Na2Zr10Bi2N5 (I-4m2) | DFT (r2SCAN) | mass per unit volume: 6.55 g/cc | cohesive energy (E_coh): 5.78 eV atom⁻¹ | total DOS at the Fermi energy: 0.484 per eV per atom
SnSO4 (Pnma) | hybrid DFT (HSE06) | atomic volume: 16.4 Å³ per atom [expt.: volume = 13.87 Å³/atom (diffraction)]
Gd2O2(CO3) (Cmcm) | DFT (r2SCAN) | mass per unit volume: 6.67 g/cc | energy relative to the most stable decomposition products: -38 meV atom⁻¹ | cohesive energy (E_coh): 6.72 eV atom⁻¹
TcOs3 (P63/mmc) | DFT (r2SCAN) | mass per unit volume: 19.78 g/cc | energy relative to the most stable decomposition products: -14 meV atom⁻¹ | cohesive energy (E_coh): 7.67 eV atom⁻¹ | total DOS at the Fermi energy: 0.64 per eV per atom
IrTaO4 (P2_1/c) | hybrid DFT (HSE06) | E_f: -1.95 eV atom⁻¹
Pb3Zr2TiO12 (P2/c) | r2SCAN+rVV10 | mass per unit volume: 7.76 g/cc | energy relative to the most stable decomposition products: 30 meV atom⁻¹ | cohesive energy (E_coh): 5.67 eV atom⁻¹
NaHf5Zr4Al6C12Bi2 (P-3m1) | DFT (r2SCAN) (remark: with spin-orbit coupling) | energy relative to the most stable decomposition products: 41 meV atom⁻¹
Cu15O16 (C2/m) | DFT (r2SCAN) | bulk modulus B: 138 GPa
CsPt3In2Ga2 (P4mm) | r2SCAN+rVV10 | shear modulus: 16 GPa | tensile modulus: 39 GPa
ZrPd2Pt (001) surface (Cmcm), sites: 2 | RPA, on RPBE's structures | CO adsorption energy E_ads calculated within the random-phase approximation (RPA): -1.08 eV
TlInS2 (R-3m) | hybrid DFT (HSE06) | computed Eg (direct): 1.87 eV | computed Eg (with SOC): 1.21 eV [expt.: TlInS2 (layered, C2/c): smallest direct gap = 2.58 eV (10 K, absorption and reflection spectroscopy), band gap = 2.28 eV (fundamental absorption edge)]
La9Ta2PoO21 (C2/m) | r2SCANh | atomic volume: 15.3 Å³ per atom
CuV4O10 (001) surface (C2/m) | DFT (r2SCAN) | work function φ: 5.19 eV
BaIrF6 (R-3) | DFT (r2SCAN) | atomic volume: 14.3 Å³ per atom [expt.: volume = 14.38 Å³/atom (293 K, diffraction)]
AgHfF7 (P2_1) | hybrid DFT (HSE06) | computed band-gap energy: 2.28 eV
Cs2Cd3S5 (C2) | r2SCANh | atomic volume: 30.5 Å³ per atom
V3O7 (010) surface (I2_12_12_1), on: cation | r2SCAN+U | Ead of H2O on a metal(loid) cation: -1.40 eV | Ead of NH3 on a metal(loid) cation: -1.64 eV
RbScTeS (R-3m) | r2SCAN+rVV10 | mass per unit volume: 4.22 g/cc | energy relative to the most stable decomposition products: 53 meV atom⁻¹ | cohesive energy (E_coh): 4.34 eV atom⁻¹
Li2Ag9Te2 (P-4m2) | DFT (r2SCAN) | E_f: -0.23 eV atom⁻¹
CdZn4S5 (P3m1) | r2SCAN+rVV10 | shear modulus: 29 GPa | tensile modulus: 77 GPa
Ba4Sr4Zn4TaW3O24 (211) surface (P-43m) | DFT (r2SCAN) | surface energy γ: 1.04 J m⁻²
Mn3Ge2O10 (Cm) | DFT (r2SCAN) (remark: the magnetic order is undecided) | maximum local magnetic moment: 2.54 μB | saturation magnetization: 0.19 T | energy advantage of parallel spin alignment over the best alternative arrangement: -13.8 meV per magnetic atom
BaY4Ga5 (Pmma) | r2SCAN+rVV10 (remark: the magnetic order is undecided) | magnetic moment: 0.06 μ_B/atom
Sb8Te3 (01-15) surface (R-3m) | r2SCAN+D4 | surface energy γ: 0.44 J m⁻²
Zn7Si3O12Te (P-43n) | DFT (r2SCAN) | atomic volume: 14.0 Å³ per atom
BaRhSi (P2_13), elements: metals | DFT (r2SCAN) | lowest energy change on exchanging the positions of two dissimilar atoms: 1.45 eV
Na2Te (P6_3/mmc) | HSE06+D3 | atomic volume: 29.7 Å³ per atom [expt.: Na2Te (Fm-3m): volume = 32.60 Å³/atom (diffraction)]
Cs2Rb6K6Si4Te3F24 (R-3m), (0001) surface | HSE06, as a correction to r2SCAN | HSE06 ionisation potential (IP) for the lowest-energy facet: 2.95 eV | HSE06 electron affinity: -0.03 eV
YCuSe2 (P3m1) | an optimally tuned hybrid with spin-orbit coupling | computed band-gap energy: 2.24 eV
Ca7Ag24BeF48 (Cm) | hybrid DFT (HSE06) | computed band-gap energy: 0.52 eV
AgWO4 (P-1) | hybrid DFT (HSE06) | computed Eg (direct): 1.96 eV
BaAl2Te4 (Fddd) | r2SCAN+rVV10 | magnetic moment: 0.00 μ_B/atom